Computed values

RuSc<sub>2</sub>Sn<sub>2</sub> [C2/m] | r²SCAN | atomic volume: 21.4 Å³ per atom
Rb3Pu(PO4)2 [C2/m] | r²SCAN+U | E<sub>f</sub>: -2.78 eV atom⁻¹
Bi<sub>6</sub>O<sub>16</sub>P<sub>2</sub>V [C2] | HSE | theoretical E<sub>g</sub>^dir: 3.67 eV | theoretical E<sub>g</sub>^SOC: 3.49 eV
O<sub>11</sub>PbTa<sub>2</sub>V<sub>2</sub> [R-3m] | GW (G0W0@r²SCAN) | theoretical band-gap energy: 4.55 eV [observed: O11PbTa2V2 (Cm): band gap 2.24 eV (powder, UV-vis diffuse reflectance)]
AgBa<sub>2</sub>O<sub>6</sub>Os [I4/m] | HSE | theoretical E<sub>g</sub>^dir: 1.24 eV
Zr4AgIn3 [I4/mmm] | r²SCAN | 4d-projected local density of states at the Fermi level per eV per zirconium atom: 1.30 | 4d-projected local density of states at the Fermi level per eV per silver atom: 0.11 | 5s-projected local density of states at the Fermi level per eV per indium atom: 0.022 | 5p-projected local density of states at the Fermi level per eV per indium atom: 0.29
MoTa<sub>6</sub> [C2/m] | r²SCAN | E<sub>f</sub>: -0.07 eV atom⁻¹
B<sub>6</sub>IrMg<sub>2</sub> [Pbam] | r²SCAN | atomic volume: 9.4 Å³ per atom
Ga<sub>3</sub>MoRu<sub>4</sub> [I4/mmm] | r²SCAN | ε<sub>1</sub> at 633 nm: 16 | imaginary part of the dielectric constant at a wavelength of 633 nm: 27
Ce<sub>3</sub>CuS<sub>7</sub>Sn [P6<sub>3</sub>] | r²SCAN | atomic volume: 23.1 Å³ per atom
Cl<sub>5</sub>Fr [C2/m] | r²SCAN+rVV10 shifted to the HSE06 gap | static refractive index n(0): 2.02 | high-frequency dielectric constant: 4.09 | refractive index at 589 nm: 2.15 | Δn (long-wavelength limit): 0.762 | refractive-index anisotropy at 589 nm: 0.976 | Abbe number: 9.5
AuLaRhSn<sub>2</sub> [P4/nmm] | r²SCAN | ρ<sub>calc</sub>: 9.75 g/cm3
Mo<sub>2</sub>O<sub>6</sub>V [P4<sub>2</sub>/mnm] | r²SCAN+U | colour parameter L*: 43 | CIELAB a*: 6 | CIELAB yellow-blue coordinate b*: -7 | C* value in CIELAB color space: 9
A15 CoV<sub>3</sub> | r²SCAN | mean net atomic charge of V from Bader analysis: 0.54 e | mean net atomic charge of Co from Bader analysis: -1.62 e
Ba<sub>2</sub>CaF<sub>2</sub>O<sub>2</sub> [I4/mmm] | r²SCAN | per-atom electron population of the occupied Ba(5p) states: 5.9 | normalized first moment of the occupied Ba 5p projected density of states about the VBM: -11.78 eV | per-atom electron population of the occupied O(2p) states: 5.4 | normalized first moment of the occupied O 2p projected density of states about the VBM: -1.14 eV | per-atom electron population of the occupied F(2p) states: 5.8 | normalized first moment of the occupied F 2p projected density of states about the VBM: -4.29 eV
CrGeO<sub>6</sub>Rh [P4<sub>2</sub>nm] | r²SCAN+U | degree of spin polarization of the current: 100 %
C<sub>14</sub>H<sub>13</sub>N<sub>3</sub>O<sub>3</sub> [Cc] | r²SCAN + SOC | spin-orbit-induced spin splitting in the valence band: 0.00 meV | magnitude of the conduction-band spin splitting: 0.00 meV
parkerite-type Bi<sub>2</sub>Pd<sub>3</sub>Se<sub>2</sub> | r²SCAN | mean net atomic charge of Pd from Bader analysis: -0.17 e | mean net atomic charge of Bi from Bader analysis: 0.63 e | mean net atomic charge of Se from Bader analysis: -0.37 e
Cr<sub>2</sub>PdTe<sub>4</sub> [Fd-3m] | r²SCAN+rVV10 | E<sub>f</sub>: -0.37 eV atom⁻¹
Br<sub>8</sub>MgPbSn<sub>2</sub> [P2/m] | r²SCAN+rVV10 | energy offset between the first and second valence bands: 0.14 eV
In<sub>2</sub>Sc<sub>5</sub>Ti [Amm2] | r²SCAN | mean net atomic charge of Sc from Bader analysis: 1.05 e | mean net atomic charge of Ti from Bader analysis: -0.58 e | mean net atomic charge of In from Bader analysis: -2.34 e
BiBr<sub>4</sub>Cs [P2<sub>1</sub>/c] | r²SCAN+rVV10 | atomic volume: 38.4 Å³ per atom
MoW<sub>3</sub> [P2/m] | r²SCAN | atomic volume: 15.8 Å³ per atom
AsBaFZn [P4/nmm] | r²SCAN | energy offset between the first and second valence bands: 0.00 eV